Calculated properties

Q: What does HSE give for Ti2Co4AlCu [P4/mmm] (at 10 GPa)?
A: The computed E_gap is 0.00 eV.

Experimentally, unstrained PbO2 (β, P42/mnm) has an optical gap of 1.7 eV.
Q: What does GAM give for pyrite-type PbO2 [Pa-3, cubic] (+3% uniaxial strain along [111])?
A: The computed E_gap is 0.00 eV.

Task: estimate the vdW-DF2 result for In2AgAu3Sn3 [P3m1, trigonal].
Answer: computed E_gap 0.00 eV

Task: estimate the r²SCAN result for Zr2InSe4 [P2/m, monoclinic].
Answer: computed E_gap 0.00 eV

Q: What does HSE give for CuAsSe4 [I41md, tetragonal]?
A: The computed E_gap is 0.00 eV.

Q: What does HSE give for CaInAlSe4 [I-4, tetragonal] (+1% biaxial strain in the (100) plane)?
A: The computed E_gap is 3.21 eV.

In experiments on Cr3Ru (Pm-3n), the band gap is 0 eV (Cr3Si type, a metal, no gap).
Task: estimate the HSE result for A15 Cr3Ru [Pm-3n].
Answer: computed E_gap 0.00 eV

Q: What does HSE give for PbCd2ZnSe4 [Cm, monoclinic] (+0.8% biaxial strain in the (010) plane)?
A: The computed E_gap is 0.94 eV.

Q: What does HSE give for ScSiNO2 [Imma, orthorhombic]?
A: The computed E_gap is 2.89 eV.

Experimentally, unstrained LiAlSe2 (Pna21) has a band gap of 3.6 eV (powder, optical band gap).
Q: What does DFT-LDA give for LiAlSe2 [I-42d, tetragonal] (-2.4% uniaxial strain along [100])?
A: The computed E_gap is 2.84 eV.

Q: What does PBE0 give for WMo2S2Se2Te2 [P3m1] (-3% biaxial strain in the (0001) plane, other dimensions held)?
A: The computed E_gap is 0.74 eV.

Q: What does HSE give for SnGe5S3Te3 [Cm, monoclinic]?
A: The computed E_gap is 0.34 eV.

Q: What does GW (G0W0@PBE) give for RbPbBr3 [R-3c, rhombohedral]?
A: The computed E_gap is 3.40 eV.

Experimentally, unstrained SiO2 (phase not stated) has a band gap of 9.0 eV (indirect).
Task: estimate the M05-2X result for SiO2 [P6222] (-2.4% uniaxial strain along [0001]).
Answer: computed E_gap 10.74 eV

Task: estimate the TPSSh result for C10H10O4Se2 [P-1, triclinic] (on the lattice of C10H10O4S2).
Answer: computed E_gap 3.53 eV

Q: What does r²SCAN give for Rb2AgBiF6 [Fm-3m, cubic]?
A: The computed E_gap is 2.85 eV.

Task: estimate the HSE result for Mo4Ru6CoNi [Cm, monoclinic] (-1.5% uniaxial strain along [001]).
Answer: computed E_gap 0.00 eV

Q: What does WC give for BaTa4C6 [P4/mmm] (on the lattice of BaTa4O6)?
A: The computed E_gap is 0.00 eV.

Q: What does r²SCAN give for In5Al2Sb7 [I-4m2, tetragonal] (on the lattice of Ga5Al2Sb7)?
A: The computed E_gap is 0.82 eV.

Task: estimate the r²SCAN result for Ba2CoAuN2 [Pmmm] (on the lattice of Ba2CoCuN2).
Answer: computed E_gap 0.00 eV

Task: estimate the HSE06+D3 result for AuH4WNTe4 [I-4, tetragonal].
Answer: computed E_gap 0.99 eV

Experiment gives WSSe (P3m1) an optical gap of 1.9 eV (film, 1 layer, 0 K, photoluminescence).
Q: What does HSE06@PBE give for WSSe [Pm] (+0.75% uniaxial strain along [001])?
A: The computed E_gap is 1.44 eV.

Q: What does r²SCAN give for NaCaPbNbO6 [F-43m] (on the lattice of NaSrPbNbO6)?
A: The computed E_gap is 2.27 eV.

Task: estimate the mBJ result for TiSi4C5 [R3m, rhombohedral] (-1% uniaxial strain along [1-100]).
Answer: computed E_gap 1.46 eV